With DFT-r2SCAN, we obtain for rhombohedral InGa4Al2As7 (R3m) a lattice constant a of 4.054 Å, a lattice constant c of 69.64 Å, a density of 4.886 g/cm³ and a mean distance to the nearest neighbour of 2.465 Å.
With DFT-PBEsol, we obtain for tetragonal Ru4FeAl3 (P4/mmm) (-1.5% uniaxial deformation along [001]) a lattice constant a of 4.197 Å, a lattice constant c of 5.851 Å, a density of 8.719 g/cm³, a mean distance to the nearest neighbour of 2.551 Å, a shortest distance from Ru to its first shell of neighbours of 2.544 Å and a longest distance from Ru to its first shell of neighbours of 2.976 Å.
Calculations on monoclinic Mn2Co2Al7 (C2/m) (biaxially strained by +2% in the (001) plane) with DFT-r2SCAN yield a lattice constant a of 6.345 Å, a lattice constant b of 7.863 Å, a lattice constant c of 6.376 Å, a density of 4.491 g/cm³, a mean distance to the nearest neighbour of 2.467 Å and a shortest distance from Al to its first shell of neighbours of 2.446 Å.
With DFT-r2SCAN, we obtain for monoclinic TiVB2 (P21/c) a lattice constant a of 5.975 Å, a lattice constant b of 4.447 Å, a lattice constant c of 5.893 Å, a density of 5.109 g/cm³, a mean distance to the nearest neighbour of 2.020 Å and a β of the conventional cell of 90.00 °.
With DFT-r2SCAN, we obtain for monoclinic BaMg2Si2O7 (C2/c) a lattice constant a of 7.245 Å, a lattice constant b of 12.69 Å, a lattice constant c of 13.76 Å, a density of 3.721 g/cm³, a mean distance to the nearest neighbour of 1.771 Å and a β of the conventional cell of 90.21 °. In the lab, BaMg2Si2O7 (C2/c) shows a = 7.241, b = 12.71, c = 13.75 Å (295 K, powder XRD, on the paper's own axes).
With HSE06+D3, we obtain for monoclinic NaTaI6 (C2/m) a lattice constant a of 7.593 Å, a lattice constant b of 12.51 Å, a lattice constant c of 7.345 Å, a density of 4.877 g/cm³, a mean distance to the nearest neighbour of 2.786 Å and a β of the conventional cell of 109.6 °.
Calculations on triclinic magnesium pyrovanadate with DFT-HSE06 yield a lattice constant a of 4.914 Å, a lattice constant b of 5.426 Å, a lattice constant c of 10.67 Å, a density of 3.260 g/cm³, a mean distance to the nearest neighbour of 1.744 Å and a shortest distance from V to its first shell of neighbours of 1.615 Å. Experiment gives it a = 4.928, b = 5.416, c = 10.67 Å (powder X-ray diffraction, on the paper's own axes) and a density of 3.1 g/cm³ (triclinic, observed density).
With DFT-r2SCAN, we obtain for Co2Ni (C2/m) a lattice constant a of 7.836 Å, a lattice constant b of 3.522 Å, a lattice constant c of 4.920 Å, a density of 9.175 g/cm³, a mean distance to the nearest neighbour of 2.452 Å and a β of the conventional cell of 109.7 °.
Calculations on rhombohedral Be2HgZn2Se5 (R3m) (+1.5% uniaxial deformation along [11-20]) with DFT-r2SCAN yield a lattice constant a of 3.917 Å, a lattice constant c of 48.86 Å, a density of 5.652 g/cm³, a mean distance to the nearest neighbour of 2.352 Å, a shortest distance from Hg to its first shell of neighbours of 2.602 Å and a longest distance from Hg to its first shell of neighbours of 2.630 Å.
With DFT-r2SCAN, we obtain for trigonal VWCN (P3m1) (+0.8% uniaxial deformation along [1-100]) a lattice constant a of 2.965 Å, a lattice constant c of 10.26 Å, a density of 11.13 g/cm³, a mean distance to the nearest neighbour of 2.089 Å, a shortest distance from V to its first shell of neighbours of 2.017 Å and a longest distance from V to its first shell of neighbours of 2.192 Å.
With DFT-HSE06, we obtain for cubic K2LiGaF6 (Fm-3m) (pressure: 2.5 GPa) a lattice constant a of 7.890 Å, a density of 3.635 g/cm³, a mean distance to the nearest neighbour of 2.092 Å, a shortest distance from Li to its first shell of neighbours of 2.046 Å, a longest distance from Li to its first shell of neighbours of 2.046 Å and a change in volume of -4.278 %. Experiment gives K2LiGaF6 (Fm-3m) at ambient pressure a = 7.97 Å (powder X-ray diffraction).
With r2SCAN+D3(BJ), we obtain for orthorhombic ZrSe3 (zirconium triselenide) (Cmcm) (biaxially strained by -2% in the (010) plane) a lattice constant a of 5.318 Å, a lattice constant b of 19.27 Å, a lattice constant c of 3.684 Å, a density of 5.773 g/cm³, a mean distance to the nearest neighbour of 2.538 Å and a shortest distance from Zr to its first shell of neighbours of 2.725 Å.